Relaxed structures from a DFT study of ZnO (P63mc) with Tl on 6.25% of the Zn sites (2.6×10²¹ cm⁻³); periodic array of neutral dopants, at the undoped r2SCAN lattice

They can include metastable forms, forms that only their symmetry keeps from distorting, and reference structures, such as a clean host or a free molecule. Many lattices were held, and may come from another functional.

A doped cell (TlZn15O16, net moment 0.1 μB), relaxed in r2SCAN on the undoped crystal's lattice:
{"group": "P3m1", "cell": {"a": 6.471, "c": 10.423}, "sites": [["O", "1b", "1/3", "2/3", 0.4351], ["O", "1b", "1/3", "2/3", 0.9426], ["O", "1c", "2/3", "1/3", 0.2247], ["O", "1c", "2/3", "1/3", 0.6872], ["O", "3d", 0.1657, 0.3313, 0.1893], ["O", "3d", 0.1696, 0.3392, 0.6877], ["O", "3d", 0.3052, 0.1526, 0.9282], ["O", "3d", 0.3289, 0.1645, 0.4455], ["Tl", "1c", "2/3", "1/3", 0.009], ["Zn", "1b", "1/3", "2/3", 0.2468], ["Zn", "1b", "1/3", "2/3", 0.753], ["Zn", "1c", "2/3", "1/3", 0.4962], ["Zn", "3d", 0.1667, 0.3335, 0], ["Zn", "3d", 0.1694, 0.3388, 0.5002], ["Zn", "3d", 0.3228, 0.1614, 0.258], ["Zn", "3d", 0.3307, 0.1653, 0.7401]]}
